Calculated properties

According to PBE, hexagonal Zr6GaSn (P-6m2, #187) (biaxially strained by -3% in the (0001) plane) has a strain normal to the (0001) plane of 1.937 %.
According to r2SCAN, monoclinic MgAlPO5 (P21/c, #14) has a volume of 12.4 Å³/atom.
According to PBE, wurtzite gallium nitride (under uniaxial strain of +2.4% in the [1-100] direction) has a lowest optical phonon at the zone centre (negative if imaginary) of 132.7 cm⁻¹.
According to PBEsol, tetragonal NaCuHgTe2 (P-4m2, #115) (remark: doubtful) has an elastic constant C11 of 70.69 GPa, an elastic constant C12 of 33.45 GPa, an elastic constant C13 of 39.82 GPa, an elastic constant C33 of 67.44 GPa and an elastic constant C44 of -3.38 GPa.
At the Stillinger-Weber (force field) level, trigonal ordered Cd0.75Zn0.25S (P3m1, #156) (biaxially strained by -2.4% in the (0001) plane) shows a volume of 22.6 Å³/atom.
At the r2SCAN level, rhombohedral scandium aluminate (R-3c, #167) shows a mean electron mass of 2.25 m_e.
According to PBE, monoclinic Pt3NiSi4 (Pm, #6) (biaxially strained by +2% in the (001) plane) has a lattice constant a of 5.613 Å, a lattice constant b of 3.642 Å, a lattice constant c of 5.828 Å, a density of 10.54 g/cm³, a mean distance to the nearest neighbour of 2.394 Å and a shortest distance from Ni to its first shell of neighbours of 2.370 Å.
At the PBE+D3(BJ) level, trigonal CdIn2GeO4 (P-3m1, #164) shows a calculated band gap of 0.00 eV.
According to PBE+D3(BJ), rhombohedral CdMg4S4Te (R3m, #160) (biaxially strained by +1% in the (0001) plane) has a calculated band gap of 0.78 eV.
At the PET-OMat-S (machine-learned potential) level, cubic Ti4Pd7Ge6 (Im-3m, #229) shows a longitudinal speed of sound in a polycrystal of 4.779 km/s, a transverse speed of sound in a polycrystal of 2.154 km/s and an elastic Debye temperature of 287.1 K.
At the PBEsol level, trigonal ScInAlN3 (P3m1, #156) (biaxially strained by +1% in the (0001) plane) (remark: without LO-TO splitting) shows a top optical phonon of 649 cm-1.
According to r2SCAN, cubic titanium carbide (Fm-3m, #225) (cell parameters taken from VC) (remark: without LO-TO splitting) has a top optical phonon of 642 cm-1.
According to revTPSS, CaTaPd4P4 (C2/m) (remark: doubtful: it includes the strain energy of another functional's geometry) has an energy of formation of -0.51 eV/atom.
According to LDA, bcc vanadium has a volume of 12.6 Å³/atom. Experiment gives it a volume of 13.85 Å³/atom (300 K, diffraction).
At the PBEsol level, Nd2O2Se (P-3m1) (remark: not the ground state) shows a largest spin moment on one atom of 2.874 μB.
According to PBE+D3(BJ), monoclinic ordered MoSe1.25Te0.75 (Pm, #6) (biaxially strained by -1.5% in the (001) plane) (remark: without LO-TO splitting) has a top optical phonon of 334 cm-1.
According to WC, monoclinic SnMoCl4 (P2/m, #10) has a density of states within about 0.2 eV of the Fermi level of 0.275 states/eV per atom, a spin polarisation near the Fermi level of -28.20 % and a largest spin moment on one atom of 1.514 μB.
At the PBEsol level, orthorhombic tantalum pentoxide (Pmmn, #59) (biaxially strained by +2.25% in the (001) plane) shows a lattice constant a of 3.932 Å, a lattice constant b of 13.31 Å, a lattice constant c of 3.856 Å, a density of 7.274 g/cm³, a mean distance to the nearest neighbour of 1.960 Å and a shortest distance from Ta to its first shell of neighbours of 1.928 Å. Experimentally, unstrained Ta2O5 (phase not stated) has a density of 8.2 g/cm³ (given as specific gravity).
At the r2SCAN level, LaBiAl2O6 (R32) shows a hole mass (harmonic mean over directions) of 1.820 m_e.
According to r2SCAN+D3(BJ), tetragonal zinc selenide (P4/nmm, #129) (biaxially strained by -1.5% in the (001) plane) has an energy relative to the unstrained cell of 2.497 meV/atom and a mean in-plane stress, positive in tension of -1.228 GPa.
According to PBEsol, hexagonal Pd3CuIn2 (P-6m2, #187) (at 12 GPa) has a density of states within about 0.2 eV of the Fermi level of 0.327 states/eV per atom.
At the SevenNet-l3i5 (machine-learned potential) level, Mn2Fe2PdNi11 (Amm2) (remark: without LO-TO splitting) shows a top optical phonon of 274 cm-1.
According to LDA, an isolated sheet of indium(I) iodide has an electron affinity of 3.00 eV.
At the rSCAN level, orthorhombic MnFePtCo (Pmmm, #47) shows a density of states within about 0.4 eV of the Fermi level of 0.701 states/eV per atom and a largest spin moment on one atom of 3.601 μB.
According to PBE+D3(BJ), monoclinic W3MoS2Se6 (Pm, #6) (+3% [010] uniaxial strain, lateral dimensions fixed) has an energy relative to the unstrained cell of 10.12 meV/atom and a uniaxial stress, positive in tension of 5.516 GPa.
According to PBE, BaSrTi2O6 (P4/mmm) has a mean electron mass of 0.55 m_e.
According to PBE0+D3(BJ)-ATM, LaYAl2O6 (R32) (+1.2% uniaxial strain along [11-20]) (remark: doubtful: the cells may differ in a second way, such as a distortion that only some of them made, so their differences needn't come from the stated change) has a calculated band gap of 6.59 eV.
According to PBE, tetragonal Fe2ZrSi2 (I4/mmm, #139) (biaxially strained by +1.2% in the (001) plane) has a density of states within about 0.2 eV of the Fermi level of 0.655 states/eV per atom, an energy relative to the unstrained cell of 3.065 meV/atom and a mean in-plane stress, positive in tension of 3.086 GPa.
At the PBEsol level, beta-silver bismuth selenide (under uniaxial strain of +2.4% in the [11-20] direction) (remark: without LO-TO splitting) shows a top optical phonon of 154 cm-1.
According to MACE-MPA-0 (machine-learned potential), CaF2-type cobalt disilicide (biaxially strained by -0.5% in the (001) plane) has a volume of 12.9 Å³/atom. Experimentally, unstrained CoSi2 (Fm-3m) has a volume of 12.87 Å³/atom (diffraction).
According to MACE-MPA-0 (machine-learned potential), orthorhombic Sr2ScNbO6 (Amm2, #38) has an energy of formation of -3.19 eV/atom.
At the PET-OMAD-S (machine-learned potential) level, V2O3 (R-3m) shows a shear modulus (Hill average) of 23.20 GPa, a Young's modulus (Hill average) of 63.49 GPa, an elastic constant C11 of 242.8 GPa, an elastic constant C12 of 190.0 GPa, an elastic constant C13 of 47.61 GPa and an elastic constant C33 of 39.63 GPa. Measurements on V2O3 (α-Al2O3 type (trigonal), R-3c) find a shear modulus of 81.2 GPa (single crystal, 298 K, Hill average, ultrasonic pulse).